| compound | symmetry | functional | remark | result | experimental value |
|---|---|---|---|---|---|
| LiRuO3 | R3c | a study of an altermagnet's splitting in HSE06 (with r²SCAN's k-mesh correction) | - | mean altermagnetic splitting in HSE06 0.086 eV | - |
| NaBeP | P4/nmm | r²SCAN | without LO-TO splitting | highest zone-center phonon 600 cm-1 | - |
| Cu2 Ge2 Tm1 | No. 139 | r²SCAN | - | density 8.99 g/cm³; energy above competing phases -13 meV/atom; states at Fermi level 0.20 per eV per atom | - |
| Cd1 Hg1 O2 | No. 12 | r²SCAN | - | volume 16.1 Å³/atom | volume 15.04 Å³/atom (diffraction) |
| RbCr2F6 | P4122 | r²SCAN+U | the magnetic order is undecided | largest atomic moment 3.08 μB; magnetisation 0.57 T; lead of parallel spins over the best other order 0.0 meV per magnetic atom | - |
| Si2O3S | C2 | rev-vdW-DF2 | - | calculated band gap 4.56 eV | - |
| Cr3 N1 V1 | No. 123 | r²SCAN | - | formation energy -0.46 eV/atom | - |
| Ga1 Ra2 Te5 Y1 | No. 2 | r²SCAN | - | formation energy -1.51 eV/atom | - |
| F3 Li3 Mo1 O3 | No. 146 | r²SCAN | - | formation energy -2.71 eV/atom | - |
| Cu1 O8 Sc1 W2 | No. 12 | HSE06 | - | calculated least direct gap 4.03 eV | - |
| K2 Mn1 O5 W1 | No. 99 | r²SCAN+U | - | calculated band gap 1.15 eV | - |
| Mo1 O6 Sb2 | No. 42 | r²SCAN+D4 | - | volume 14.2 Å³/atom | Mo1 O6 Sb2 (P-1): volume 14.04 Å³/atom (diffraction) |